Computed values

Formula  Space group  Case  Functional  Result  lab value
TlPbTa3O7(TeO3)F2  P2_12_12_1, orthorhombic  temperature: 300  Boltzmann equation in r²SCAN  directionally averaged lattice thermal conductivity κ_L at 300 K from the r2SCAN phonon BTE 0.69 W m⁻¹ K⁻¹; lattice thermal conductivity along the least conductive direction at 300 K (BTE, r2SCAN) 0.62 W m⁻¹ K⁻¹; κ_ph anisotropy ratio (max/min, 300 K, r2SCAN-BTE) 1.22; mean relative phonon linewidth at 300 K (r2SCAN) 5.5 %; off-diagonal share of κ_lat at 300 K with the r2SCAN meta-GGA 76 %  -
beta-BiFeO3  Pnma  (120) surface  r²SCAN+U  ionisation energy 5.67 eV  -
PbBiTe2  R-3m, rhombohedral  -  r²SCAN, from the optical spectrum  free-carrier plasma energy 6.20 eV  -
Na2S3  Pnma, orthorhombic  -  r²SCAN+rVV10  theoretical smallest valence-to-conduction band separation at the same k-point 1.26 eV  -
Hf2AsN2  R-3m, rhombohedral  -  vdW-DF3-opt2  formation energy per atom -1.14 eV/atom  -
Sr3LaO4  I4/mmm, tetragonal  -  DFT (r2SCAN)  G 61 GPa; Young's modulus 152 GPa  -
rhodonite (MnSiO3)  -  -  r²SCAN+U  theoretical smallest valence-to-conduction band separation at the same k-point 3.29 eV  -
CsIr5S8  C2/m, monoclinic  -  DFT (r2SCAN)  G 40 GPa; Young's modulus 103 GPa  -
SiS2  P4_2/mcm, tetragonal  wavelength: 248, thickness: 2000, diameter: 50, bias: 3, gap: HSE06, bands: semilocal  AMSET (on r²SCAN's bands)  photodiode electron mobility μ_n 97.9 cm²/Vs; photodiode hole mobility μ_h 46.5 cm²/Vs  -
Sc2VB5  Cmcm, orthorhombic  -  DFT (r2SCAN)  mass density 4.15 g/cc; atomization energy per atom 6.29 eV/atom; total DOS at the Fermi energy 0.337 per eV per atom  -
CoAs  Pnma, orthorhombic  (011) surface plane  DFT (r2SCAN)  workfunction 4.97 eV  -
Ra2SiO4  Pnma, orthorhombic  -  DFT (r2SCAN)  cell volume per atom 17.2 Å^3/atom  -
BePO2N  P21  -  DFT (r2SCAN)  cell volume per atom 10.1 Å^3/atom  -
CdAlSiAs3  C222_1, orthorhombic  (301) surface plane  DFT (r2SCAN)  surface formation energy 0.73 J m-2  -
ordered RbBr0.5Cl2.5  R-3m, rhombohedral  (10-14) surface plane  r²SCAN+rVV10  surface formation energy 0.20 J m-2  -
K2SiN2  Ibam, orthorhombic  temperature: 300  DFT (r2SCAN)  lattice thermal conductivity along [001] at 300 K obtained by solving the BTE with r2SCAN force constants 18.02 W m⁻¹ K⁻¹  -
zinc-blende MnTe  -  -  DFT (r2SCAN)  formation energy per atom -0.59 eV/atom  MnTe (P63/mmc): formation enthalpy = -111.3 kJ/mol, or -0.5768 eV/atom (powder, 298 K, calorimetry)
Lu2TlC  R-3m  spin-orbit: if heavy  the Boltzmann equation for a metal (r²SCAN, scaled by Ziman's formula, with PBEsol's spin-orbit correction)  electrical resistivity due to phonon scattering at 77 K in the Ziman approximation, using r2SCAN with any correction for spin-orbit interaction 6.72 μΩ cm  -
Y6BeI12  R-3, rhombohedral  -  DFT (r2SCAN)  magnetic moment per atom 0.00 μB/atom  -
ordered Ga0.5Al0.5F3  R-3, rhombohedral  -  DD-r²SCANH with spin-orbit coupling  theoretical VBM–CBM gap 13.12 eV  -
BAsO3  P212121  -  HSE06+D3  highest Γ-point phonon frequency without LO–TO splitting (HSE06) 1452 cm-1; fraction of the total IR intensity in the strongest line (HSE06) 24 %; HSE06 integrated intensity of the strongest infrared band 1129 km/mol per formula unit; volume-normalised total infrared band strength at the HSE06 level 73.75 km/mol per Å³; strongest IR-active phonon frequency from the HSE06 hybrid functional 1293 cm-1  -
Hg2MoO4  P2/c  (10-2) surface  DFT (r2SCAN)  surface formation energy 0.18 J m-2  -
ScHfB4  Immm, orthorhombic  -  DFT-PBEsol  bulk modulus B 232 GPa  -
YVGe3  P6_3/mmc, hexagonal  -  r²SCAN, from the Fermi surface  mean plasma energy ħω_p 0.90 eV  -